First-principles data

CuYOS (R3m); DFT (PBEsol); volume 15.7 Å³/atom
Re₂HgGa (P4/mmm); PET-OMat-S (machine-learned potential); volume 16.5 Å³/atom
B4N3As (Amm2); GFN1-xTB (tight binding) (remark: doubtful: it relaxed to a cell whose proportions differ from the given one's by over 8%); volume 10.4 Å³/atom
TiSiO₄ (titanium orthosilicate) (P6₃), 12 GPa; PET-OMAD-S+D3(BJ) (machine-learned potential); volume 14.3 Å³/atom
Eu₂AgGa₁₀Si₂ (P4/nbm); PBE+U; volume 20.5 Å³/atom
AlTaO₄ (aluminum tantalate) (I4₁md), biaxially strained by +1.5% in the (001) plane; DFT (PBE); volume 10.8 Å³/atom; vs measured: unstrained AlTaO4 (C2/m): volume = 11.73 Å³/atom (diffraction)
Mn2CoNi (Fm-3m), at 6 GPa; PET-OMat-S (machine-learned potential); volume 11.7 Å³/atom
Sc₅InN₆ (P2/m), -2% [010] uniaxial strain; r2SCAN meta-GGA; volume 11.5 Å³/atom
GeSi₇C₇Sn (P3m1), -0.5% [0001] uniaxial strain; GFN1-xTB (tight binding); volume 12.6 Å³/atom
InGaAlP₃ (P3m1); DFT (PBEsol); volume 21.9 Å³/atom
β-tin nitride (P6₃/m); DFT (PBE); volume 17.2 Å³/atom
Y₂CdSe₄ (P3m1), 1.5 GPa; DFT-LDA; volume 30.7 Å³/atom